DFT results

[r2SCAN meta-GGA] O₃S₃SbScZn₂ (space group No. 1): atomic volume = 15.6 Å³/atom
[r²SCAN+D3(BJ)] sulfur (space group No. 67), under an applied pressure of 2 GPa: atomic volume = 21.9 Å³/atom; vs lab value: S (Fddd) at ambient pressure: volume 25.52 Å³/atom (diffraction)